Calculated properties

Q: What does PET-OMat-S (machine-learned potential) give for GaAl2As3 (P3m1) (+2.4% (11-20) biaxial strain)?
A: The volume per atom is 24.5 Å3/atom.

Q: What does HSE06 give for PbHg3ZnTe5 (R3m)?
A: The ΔE_f is -0.32 eV per atom.

Q: What does LDA give for Zr3SSe3Te2 (P3m1)?
A: The calculated band-gap energy is 0.00 eV.

Task: estimate the LDA result for In2GaAlSb3As (P1) (+1% biaxial strain in the (001) plane).
Answer: volume per atom 29.4 Å3/atom

Task: estimate the vdW-DF3-opt1 result for MgY2Ag (P4/mmm).
Answer: volume per atom 24.5 Å3/atom

Q: What does LDA+SOC give for Ru2Cu (P63/mmc)?
A: The density of electronic states g(E) within roughly 0.2 eV on either side of the Fermi level is 1.164 states/eV per atom.

Q: What does HSE06 give for BeSe (P42/mnm) (uniaxial strain ε = -1% along [001])?
A: The volume per atom is 17.7 Å3/atom.

Q: What does TASK give for HgZn5S4Te2 (R3)?
A: The calculated band-gap energy is 1.64 eV.

Task: estimate the HSE06 result for ordered Ti3In0.5Ga0.5 (P-6m2).
Answer: density of electronic states g(E) within roughly 0.2 eV on either side of the Fermi level 0.383 states/eV per atom

Q: What does optB88-vdW give for Cs2LiInCl6 (Fm-3m)?
A: The volume per atom is 27.6 Å3/atom.
In experiments on Cs2LiInCl6 (R-3m), the volume is 28.02 Å³/atom (diffraction).

Q: What does LDA (VWN) give for BaS2 (I4/mcm) (+0.5% biaxial strain in the (001) plane)?
A: The calculated band-gap energy is 1.29 eV.
In experiments on BaS2 (C2/c), the band gap is 2.72 eV (nanostructure, diffuse reflectance).

Q: What does HSE06 give for Lu6Pb3O2 (I4/mmm)?
A: The density of electronic states g(E) within roughly 0.4 eV on either side of the Fermi level is 0.399 states/eV per atom.

Q: What does PBEsol give for MgSiF6 (Fm-3m)?
A: The bulk modulus B_0 is 88 GPa.

Q: What does r2SCAN give for Ge2BiGaTe5 (Cm)?
A: The volume per atom is 32.0 Å3/atom.

Q: What does PET-MAD-S 1.6 (machine-learned potential) give for Zr6Ti4MgAg (I4/mmm) (remark: doubtful: it relaxed to a cell whose proportions differ from the given one's by over 8%; without LO-TO splitting)?
A: The highest Γ-point phonon frequency is 261 cm^-1.

Task: estimate the r2SCAN result for Y3PdAg2 (P-3m1).
Answer: phonon-limited basal-plane resistivity at 300 K 20.28 uOhm cm, phonon-limited resistivity along the c axis at 300 K 22.93 uOhm cm, electron-phonon coupling parameter 0.377 and electronic mean free path ℓ at 300 K 6.588 nm